DFT results

orthorhombic Li$_{4}$ZrS$_{3}$O (Cmc2$_{1}$, orthorhombic), -0.8% uniaxial strain parallel to [100] by GGA-PBE => calculated smallest direct gap 2.695 eV
cubic Li$_{2}$RhGa (F$\bar{4}$3m, cubic) by PET-OMat-S (machine-learned potential) => volume 13.5 Å³ per atom [measured: volume 13.72 Å³/atom (diffraction)]
spinel HgCr$_{2}$S$_{4}$, +1.5% uniaxial strain parallel to [001] by GGA-PBEsol => volume 18.8 Å³ per atom
trigonal InGaNSb (P3m1, trigonal) by GGA-PBE => lowest optical phonon at the zone centre (negative if imaginary) 55.45 cm⁻¹
trigonal WTaS$_{4}$ (P$\bar{3}$m1, trigonal) by HSE => calculated band gap 0.00 eV
cubic LiCuS (F$\bar{4}$3m, cubic) by GW (G0W0@PBE) => calculated band gap 1.48 eV [measured: LiCuS (phase not stated): optical gap 2.0 eV (assuming indirect transition, sputtered film, optical transmission and reflection)]
InSb$_{3}$Se$_{4}$Te$_{2}$, freestanding sheet by GGA-PBEsol (remark: doubtful) => electron affinity 4.87 eV
orthorhombic Mg$_{2}$Zn$_{2}$SeTe$_{3}$ (Fmm2, orthorhombic) by HSE06@PBE => calculated smallest direct gap 2.295 eV